Simulation summary

| Formula | Space group | Case | Theory | Remark | Volume [Å³ per atom] | experiment |
|---|---|---|---|---|---|---|
| LuCu2Si2 | I4/mmm | - | PET-MAD-S 1.6 (machine-learned potential) | - | 15.0 | - |
| orthorhombic Mg1 O4 Si1 Zn1 | Imma | -1.2% axial strain in the [001] direction | SevenNet-0 (machine-learned potential) | - | 9.8 | - |
| tetragonal As2 Ga1 In2 N1 | I-4m2 | - | PBE+D4 | - | 22.1 | - |
| rutile WO$_2$ | P4$_2$/mnm | - | DFT (PBEsol) | - | 11.0 | WO2 (P21/c): volume 11.09 Å³/atom (diffraction) |
| orthorhombic Ni1 Si4 Sm2 | Cmcm | - | DFT (PBE) | - | 19.7 | - |
| tetragonal Bi1 N1 O2 Sr1 | I4/mcm | - | DFT-LDA | - | 14.8 | - |
| orthorhombic B3 Fe2 Ni1 | Cmcm | (001)-plane biaxial strain: -4.5% | MACE-MPA-0 (machine-learned potential) | - | 7.6 | - |
| rhombohedral Co1 Ni2 Ru1 | R3m | - | MACE-MPA-0 (machine-learned potential) | - | 11.9 | - |
| cubic PbHfO$_3$ | - | at 4 GPa | DFT (PBEsol) | - | 13.6 | PbHfO3 (Pbam) at ambient pressure: volume 14.12 Å³/atom (diffraction) |
| tetragonal Fe1 Hf1 Ti2 | P4/mmm | - | DFT-LDA | - | 15.0 | - |
| SrMg2Sb2 | P-3m1 | - | DFT (PBE) | - | 30.8 | volume 29.96 Å³/atom (diffraction) |
| tetragonal Lu1 O4 Ta1 | P-4m2 | at 15 GPa | PET-OMAD-S (machine-learned potential) | - | 10.2 | Lu1 O4 Ta1 (P2/c) at ambient pressure: volume 11.92 Å³/atom (diffraction) |
| orthorhombic Cu1 Ga2 La1 | Cmmm | at 9 GPa | PET-OMAD-S (machine-learned potential) | doubtful: it relaxed to a cell whose proportions differ from the given one's by over 8% | 17.7 | - |
| hexagonal Ag3 Br1 I2 | P-6m2 | - | PET-OMAD-S (machine-learned potential) | - | 26.1 | - |
| cubic I6 Li1 Rb2 Sb1 | Fm-3m | - | DFT-LDA | - | 37.6 | - |
| rhombohedral Fe1 Pd1 Si4 | R-3m | (0001)-plane biaxial strain: -1.5% | DFT (r2SCAN) | - | 13.9 | - |
| MoTi3V2N6 | Pmm2 | - | MACE-MPA-0 (machine-learned potential) | - | 9.3 | - |
| monoclinic Ag2 Cu1 Sn1 | P2$_1$/m | (001)-plane biaxial strain: +1.2% | DFT (PBE) | - | 17.9 | - |
| MnCo6Pt | P4/mmm | -0.75% biaxial strain in the (100) plane | MACE-MPA-0 (machine-learned potential) | - | 11.7 | - |
| monoclinic O2 Si1 | C2 | - | SevenNet-0 (machine-learned potential) | - | 17.5 | O2 Si1 (P3221): volume 12.55 Å³/atom (diffraction) |
| trigonal La1 S3 Y1 | P3m1 | +1% axial strain in the [11-20] direction | DFT (PBEsol) | - | 24.0 | - |
| HgHF | F-43m | - | PBE+rVV10L | - | 13.8 | - |
| monoclinic ordered Mg$_{0.25}$Cd$_{0.5}$Zn$_{0.25}$O | Pm | (001)-plane biaxial strain: +1.2% | DFT (PBEsol) | - | 13.9 | - |
| ZrTi4V2N7 | R3m | -1% biaxial strain in the (0001) plane | PET-OMat-S (machine-learned potential) | - | 9.6 | - |